First-principles data

hafnium silicate (No. 141), ruthenium-for-silicon substitution, 1 in 8
functional: r²SCAN+D3(BJ)
remark: doubtful
theoretical maximum gap around the Fermi energy: 1.276 eV
experiment: undoped HfSiO4 (amorphous): band gap = 6.0 eV

Ti$_{2}$Si$_{3}$C$_{5}$ (No. 44)
functional: r²SCAN+rVV10
theoretical maximum gap around the Fermi energy: 1.137 eV
theoretical ε(lowest unoccupied) − ε(highest occupied): 1.137 eV

Li$_{2}$ZnSi (No. 216), sodium-for-lithium substitution (next to 4 Li and 4 Si), 1 in 16
functional: r²SCAN0
theoretical maximum gap around the Fermi energy: 1.370 eV
theoretical ε(lowest unoccupied) − ε(highest occupied): 1.370 eV

Hg$_{2}$Zn$_{2}$OF$_{6}$ (No. 227), neutral oxygen vacancy, 44-atom cell
functional: TASK
theoretical maximum gap around the Fermi energy: 2.205 eV
theoretical ε(lowest unoccupied) − ε(highest occupied): 2.205 eV

LiTl$_{2}$FeF$_{6}$ (No. 225), neutral iron vacancy, 40-atom cell
functional: GW (G0W0 from HSE06)
theoretical maximum gap around the Fermi energy: 2.960 eV
theoretical ε(lowest unoccupied) − ε(highest occupied): 2.960 eV

Na$_{2}$CdSnO$_{4}$ (No. 10), neutral oxygen vacancy (next to 1 Cd, 3 Na and 2 Sn), 32-atom cell
functional: r²SCAN+D3(BJ)
theoretical maximum gap around the Fermi energy: 1.567 eV
theoretical ε(lowest unoccupied) − ε(highest occupied): 1.567 eV

La2Ti2SiO9 (C2/m)
functional: AM05
theoretical maximum gap around the Fermi energy: 2.753 eV
theoretical ε(lowest unoccupied) − ε(highest occupied): 2.753 eV

SC16 gallium arsenide, indium-for-gallium substitution, 1 in 16
functional: HISS
theoretical maximum gap around the Fermi energy: 0.297 eV
theoretical ε(lowest unoccupied) − ε(highest occupied): 0.297 eV
experiment: undoped GaAs (zincblende, F-43m): band gap = 1.42 eV (300 K, spectroscopic ellipsometry)

Cd$_{6}$S$_{5}$Se (No. 146), zinc-for-cadmium substitution (site 1 of 4), 1 in 12
functional: OFR2
theoretical maximum gap around the Fermi energy: 1.174 eV
theoretical ε(lowest unoccupied) − ε(highest occupied): 1.174 eV

LiSc$_{2}$NbO$_{6}$ (No. 146)
functional: HSE06 hybrid DFT
theoretical maximum gap around the Fermi energy: 5.529 eV
theoretical ε(lowest unoccupied) − ε(highest occupied): 5.529 eV

c-Zr3N4 (I-43d)
functional: DFT-LDA
theoretical maximum gap around the Fermi energy: 0.613 eV
theoretical ε(lowest unoccupied) − ε(highest occupied): 0.613 eV
experiment: band gap = 1.6 eV (cubic Th3P4 type, direct; spectroscopy combined with theory, soft X-ray spectroscopy)

FrAuSe (No. 63)
functional: revPBE0
theoretical maximum gap around the Fermi energy: 3.208 eV
theoretical ε(lowest unoccupied) − ε(highest occupied): 3.208 eV

AgBSe$_{2}$ (No. 1), antimony-for-selenium substitution (site 2 of 4), 1 in 16
functional: evGW@r²SCAN
theoretical maximum gap around the Fermi energy: 1.127 eV
theoretical ε(lowest unoccupied) − ε(highest occupied): 1.127 eV

LiCa3SbO6 (R-3c), Ge substituting for Sb, 1 in 4
functional: DD-RSH-CAM
theoretical maximum gap around the Fermi energy: 5.209 eV
theoretical ε(lowest unoccupied) − ε(highest occupied): 1.900 eV
total magnetization of the cell: 1 μB
maximum spin magnetic moment on a single atom: 0.184 μB

InGaS$_{3}$ (No. 169), phosphorus-for-sulfur substitution (site 2 of 3), 1 in 18
functional: DFT (PBEsol)
remark: doubtful
theoretical maximum gap around the Fermi energy: 1.100 eV
experiment: undoped InGaS3 (P61): band gap = 2.73 eV (imaging spectroscopic ellipsometry)

CdHg$_{2}$S$_{3}$ (No. 5), gallium-for-mercury substitution, 1 in 8
functional: vdW-DF-C09
theoretical maximum gap around the Fermi energy: 0.657 eV
theoretical ε(lowest unoccupied) − ε(highest occupied): 0.000 eV

MgTl$_{2}$SnS$_{4}$ (No. 121), antimony-for-tin substitution, 1 in 4
functional: GW (G0W0 from HSE06)
theoretical maximum gap around the Fermi energy: 0.820 eV
theoretical ε(lowest unoccupied) − ε(highest occupied): 0.757 eV

Mn$_{2}$SCl$_{2}$ (No. 12), chromium-for-manganese substitution, 1 in 12
functional: DFT-LDA
theoretical maximum gap around the Fermi energy: 0.677 eV
theoretical ε(lowest unoccupied) − ε(highest occupied): 0.221 eV

HMnNiO3 (Cmc21), neutral Li interstitial, 24-atom cell
functional: r²SCAN+rVV10
theoretical maximum gap around the Fermi energy: 1.179 eV
theoretical ε(lowest unoccupied) − ε(highest occupied): 0.000 eV

Ga8P6AsSb (Amm2)
functional: HSE06 hybrid DFT
theoretical maximum gap around the Fermi energy: 1.533 eV
theoretical ε(lowest unoccupied) − ε(highest occupied): 1.533 eV

rutile titanium dioxide (No. 136)
functional: AM05
theoretical maximum gap around the Fermi energy: 1.818 eV
theoretical ε(lowest unoccupied) − ε(highest occupied): 1.818 eV
experiment: band gap = 3.05 eV (rutile, approximate)

SiO2 (C2/c), Re substituting for Si (site 1 of 2), 1 in 18
functional: RS-DDH
remark: doubtful
theoretical maximum gap around the Fermi energy: 5.159 eV
experiment: undoped SiO2 (hexagonal, P3121): band gap = 8.9 eV (direct)

FrNaH$_{2}$ (No. 129)
functional: BEEF-vdW
theoretical maximum gap around the Fermi energy: 2.870 eV
theoretical ε(lowest unoccupied) − ε(highest occupied): 2.870 eV

ordered Cd$_{0.25}$Zn$_{0.75}$Se$_{0.5}$Te$_{0.5}$ (No. 156), aluminum-for-cadmium substitution, 1 in 4
functional: HSE06 hybrid DFT
theoretical maximum gap around the Fermi energy: 1.143 eV
theoretical ε(lowest unoccupied) − ε(highest occupied): 0.000 eV